Formula & Symmetry & Case & Theory & Calculated band gap [eV] & measured \\
\hline
Ga2TeSe & R3m & -3.6% biaxial strain in the (0001) plane, other dimensions held & HSE06@PBE & 1.22 & GaTe0.5Se0.5 (alloy, monoclinic, C2/m): band gap = 1.8 eV (nanostructure, photoluminescence) \\
Cd$_{3}$Ag$_{2}$Cu$_{7}$ & #115 & on the lattice of Au3Ag2Cu7 & WC & 0.00 & - \\
CdHg$_{3}$Se$_{4}$ & #215 & -1.5% biaxial strain in the (001) plane, other dimensions held & DFT (LDA) & 0.00 & - \\
Pb$_{2}$ZrNbO$_{6}$ & #99 & - & LAK & 0.00 & - \\